Simulation summary

formula, space group, case, method, remark, result, experiment
orthorhombic VAg2, Immm, -, optB88-vdW, not the ground state; doubtful, N(E) within ~0.2 eV of E_F 1.160 states/eV per atom; average electron speed at the Fermi level 2.011 10⁵ m/s, -
TlGaAl3O8, Cm, -, r2SCAN meta-GGA, -, ρ 5.848 g/cm3; mean NN distance 1.889 angstrom; cell parameter a 10.43 angstrom; b 5.771 angstrom; unit-cell parameter c 4.965 angstrom; cell angle beta (conventional cell) 113.3 degrees, -
tetragonal Mn8Sn, I4/mmm, +2% strain applied along the [001] axis, GGA-PBEsol, -, V/N 11.5 Å^3/atom, -
tetragonal TiMnIrRu, P4_2/mmc, -, PET-OMat-S (machine-learned potential), -, Hill shear modulus 87.96 GPa; VRH Young's modulus 231.8 GPa; elastic constant C11 336.8 GPa; elastic constant C12 105.2 GPa; elastic constant C13 187.0 GPa; elastic constant C33 273.0 GPa, -
MgPt5P, P4/mmm, -, MS-B86bl, -, N(E) within ~0.2 eV of E_F 0.414 states/eV per atom, -
hexagonal Ti2ZnN, P6_3/mmc, sheared by +1.12% between the [0001] and [11-20] axes, SevenNet-0 (machine-learned potential), -, energy relative to the unstrained structure 0.274 meV/atom; shear stress 0.599 GPa, -
cubic Cu7Ag, Fm-3m, keeping the Pd7Ag lattice, HSE06 hybrid DFT, -, calculated E_g 0.00 eV, -
triclinic C14H10N4O4, P-1, -0.8% strain applied along the [100] axis, DFT-LDA, -, electron band mass 3.55 m0, -
LiZrCoSi, P4/nmm, -, r2SCAN meta-GGA, -, V/N 13.6 Å^3/atom, -
orthorhombic La4Sc4Ge4CN, Cmmm, +0.8% strain applied along the [100] axis, r2SCAN meta-GGA, -, V/N 22.8 Å^3/atom, -
rhombohedral AlH3 (alane), R-3c, at p = 10 GPa, WC, -, calculated minimum direct energy gap 3.299 eV, "AlH3 (R-3c) at ambient pressure: optical gap = 3.72 eV (powder, UV-vis diffuse reflectance absorption edge)"
triclinic ScGaNb2O8, P-1, "(010) biaxial strain, ε = +3%", r2SCAN meta-GGA, -, cell parameter a 4.866 angstrom; b 5.484 angstrom; unit-cell parameter c 10.35 angstrom; ρ 5.151 g/cm3; mean NN distance 1.951 angstrom; minimum first-shell distance around Ga 1.989 angstrom, -